Simulation summary

FeSb(PO4)2 (P21/m) was studied in HSE06, where its electronic permittivity equals 3.65, its refractive index equals 1.91, its birefringence equals 0.191, its reflectance below the gap equals 0.098 and its electronic polarisability equals 16.7 Å³ per formula unit.
Within HSE06, ZnMnF6 (R-3) is found to have an electronic permittivity of 2.71, a refractive index of 1.65, a birefringence of 0.023, a reflectance below the gap of 0.060 and an electronic polarisability of 8.12 Å³ per formula unit.
In the lab, YF3 (Pnma) shows an electronic permittivity of 2.397 (along b, 295 K, polarized infrared reflectance) and a refractive index of 1.46 (at 2500 nm). orthorhombic YF3 (No. 63) was studied in r²SCAN, where its electronic permittivity equals 2.57, its ionic permittivity equals 6.95, its refractive index equals 1.60, its birefringence equals 0.071, its reflectance below the gap equals 0.054 and its electronic polarisability equals 3.92 Å³ per formula unit.
Within HSE06, orthorhombic Ba3PtSe2 (No. 71) is found to have an electronic permittivity of 5.78, a refractive index of 2.40, a birefringence of 0.024, a reflectance below the gap of 0.170 and an electronic polarisability of 30.5 Å³ per formula unit.
orthorhombic Li2FeBr4 (No. 65) was studied in HSE06, where its electronic permittivity equals 3.42, its refractive index equals 1.85, its birefringence equals 0.079, its reflectance below the gap equals 0.089 and its electronic polarisability equals 17.5 Å³ per formula unit.
tetragonal Ba2Ca2As2O (No. 139) was studied in HSE06, where its electronic permittivity equals 7.05, its refractive index equals 2.66, its birefringence equals 0.206, its reflectance below the gap equals 0.205 and its electronic polarisability equals 29.7 Å³ per formula unit.
Within HSE06, tetragonal Ag3PSe4 (No. 121) is found to have an electronic permittivity of 7.44, a refractive index of 2.73, a birefringence of 0.007, a reflectance below the gap of 0.215 and an electronic polarisability of 32.1 Å³ per formula unit.
Within HSE06, SrCo3(P2O7)2 (P21/c) is found to have an electronic permittivity of 2.88, a refractive index of 1.70, a birefringence of 0.029, a reflectance below the gap of 0.067 and an electronic polarisability of 23.5 Å³ per formula unit.
Within HSE06, LaNbO3(TeO3) (P-1) is found to have an electronic permittivity of 4.20, a refractive index of 2.05, a birefringence of 0.128, a reflectance below the gap of 0.118 and an electronic polarisability of 16.1 Å³ per formula unit.
Within r2SCAN+U and HSE06, orthorhombic CrSbO4 (No. 65) is found to have an electronic permittivity of 4.40, an ionic permittivity of 5.96, a refractive index of 2.10, a birefringence of 0.170, a reflectance below the gap of 0.126 and an electronic polarisability of 8.22 Å³ per formula unit.
Measurements on Y2Si2O7 (phase not stated) find a refractive index of 1.744 (at 589 nm, greatest principal value). Within r²SCAN, beta-Y2Si2O7 (C2/m) is found to have an electronic permittivity of 3.06, an ionic permittivity of 5.62, a refractive index of 1.75, a birefringence of 0.063, a reflectance below the gap of 0.074 and an electronic polarisability of 13.9 Å³ per formula unit.
monoclinic K3NaW2O8 (No. 15) was studied in HSE06, where its electronic permittivity equals 2.53, its refractive index equals 1.59, its birefringence equals 0.024, its reflectance below the gap equals 0.052 and its electronic polarisability equals 19.3 Å³ per formula unit.
monoclinic Cu3GeO2(PO4)2 (No. 11) was studied in HSE06, where its electronic permittivity equals 3.22, its refractive index equals 1.80, its birefringence equals 0.079, its reflectance below the gap equals 0.081 and its electronic polarisability equals 18.3 Å³ per formula unit.
Within HSE06, tetragonal Ca2SiO3Cl2 (No. 87) is found to have an electronic permittivity of 2.87, a refractive index of 1.69, a birefringence of 0.014, a reflectance below the gap of 0.066 and an electronic polarisability of 12.3 Å³ per formula unit.
genthelvite (Zn4Be3Si3O12S) was studied in HSE06, where its electronic permittivity equals 2.96, its refractive index equals 1.72, its birefringence equals 0.000, its reflectance below the gap equals 0.070 and its electronic polarisability equals 25.1 Å³ per formula unit.
Within HSE06, In5GaF8 (I-4) is found to have an electronic permittivity of 4.09, a refractive index of 2.02, a birefringence of 0.007, a reflectance below the gap of 0.115 and an electronic polarisability of 33.8 Å³ per formula unit.
triclinic CoMnP2O7 (No. 1) was studied in HSE06, where its electronic permittivity equals 2.99, its refractive index equals 1.73, its birefringence equals 0.022, its reflectance below the gap equals 0.071 and its electronic polarisability equals 11.7 Å³ per formula unit.
Li4TeO5 (P-1) was studied in HSE06, where its electronic permittivity equals 3.13, its refractive index equals 1.77, its birefringence equals 0.077, its reflectance below the gap equals 0.077 and its electronic polarisability equals 9.03 Å³ per formula unit.
Within HSE06, tetragonal BaCuAsS4 (No. 82) is found to have an electronic permittivity of 5.40, a refractive index of 2.32, a birefringence of 0.176, a reflectance below the gap of 0.159 and an electronic polarisability of 26.2 Å³ per formula unit.
Within HSE06, monoclinic SrGaSbO5 (No. 15) is found to have an electronic permittivity of 3.36, a refractive index of 1.83, a birefringence of 0.045, a reflectance below the gap of 0.086 and an electronic polarisability of 11.3 Å³ per formula unit.
triclinic MgCr2Sb2(PO4)4 (No. 2) was studied in HSE06, where its electronic permittivity equals 3.00, its refractive index equals 1.73, its birefringence equals 0.098, its reflectance below the gap equals 0.072 and its electronic polarisability equals 32.6 Å³ per formula unit.
Measurements on Se (P3121) find an electronic permittivity of 7 (gray (trigonal), in the basal plane, high frequency), a refractive index of 2.9 (hexagonal, at 4000 nm, in the basal plane) and a size of the birefringence of 1.04 (trigonal). trigonal Se (No. 152) was studied in r2SCAN and r2SCAN+rVV10, where its electronic permittivity equals 10.7, its ionic permittivity equals 1.13, its refractive index equals 3.27, its birefringence equals 0.775, its reflectance below the gap equals 0.282 and its electronic polarisability equals 4.90 Å³ per formula unit.
Within r2SCAN and HSE06, trigonal SrCaCuF6 (No. 163) is found to have an electronic permittivity of 2.06, an ionic permittivity of 5.93, a refractive index of 1.44, a birefringence of 0.025, a reflectance below the gap of 0.032 and an electronic polarisability of 8.67 Å³ per formula unit.
Within r2SCAN and r2SCAN+rVV10, Ba2SrBi2 (Cmc21) is found to have an electronic permittivity of 8.63, an ionic permittivity of 8.21, a refractive index of 2.94, a birefringence of 0.030, a reflectance below the gap of 0.242 and an electronic polarisability of 38.7 Å³ per formula unit.
Within HSE06, triclinic NaClO4·2H2O (No. 2) is found to have an electronic permittivity of 2.05, a refractive index of 1.43, a birefringence of 0.033, a reflectance below the gap of 0.032 and an electronic polarisability of 7.93 Å³ per formula unit.
Within HSE06, rhombohedral Sc2VMoO6 (No. 146) is found to have an electronic permittivity of 5.08, a refractive index of 2.25, a birefringence of 0.029, a reflectance below the gap of 0.148 and an electronic polarisability of 15.7 Å³ per formula unit.
Within HSE06, Li4GeS4 (Pnma) is found to have an electronic permittivity of 3.98, a refractive index of 1.99, a birefringence of 0.114, a reflectance below the gap of 0.110 and an electronic polarisability of 20.0 Å³ per formula unit.
Ca2SnO2Se2 (C2/m) was studied in r²SCAN, where its electronic permittivity equals 5.50, its ionic permittivity equals 11.2, its refractive index equals 2.34, its birefringence equals 0.355, its reflectance below the gap equals 0.162 and its electronic polarisability equals 19.7 Å³ per formula unit.
orthorhombic Sr3TaAs3O (No. 62) was studied in r2SCAN and r2SCAN+rVV10, where its electronic permittivity equals 6.67, its ionic permittivity equals 5.17, its refractive index equals 2.58, its birefringence equals 0.355, its reflectance below the gap equals 0.195 and its electronic polarisability equals 34.5 Å³ per formula unit.
olivine-type MgAl2S4 was studied in HSE06, where its electronic permittivity equals 4.90, its refractive index equals 2.21, its birefringence equals 0.112, its reflectance below the gap equals 0.143 and its electronic polarisability equals 18.1 Å³ per formula unit.
triclinic C8H20Br2CoO6 (No. 2) was studied in HSE06, where its electronic permittivity equals 2.55, its refractive index equals 1.60, its birefringence equals 0.041, its reflectance below the gap equals 0.053 and its electronic polarisability equals 28.0 Å³ per formula unit.
rhombohedral Rb3Sc(OH)6 (No. 167) was studied in HSE06, where its electronic permittivity equals 2.41, its refractive index equals 1.55, its birefringence equals 0.018, its reflectance below the gap equals 0.047 and its electronic polarisability equals 16.3 Å³ per formula unit.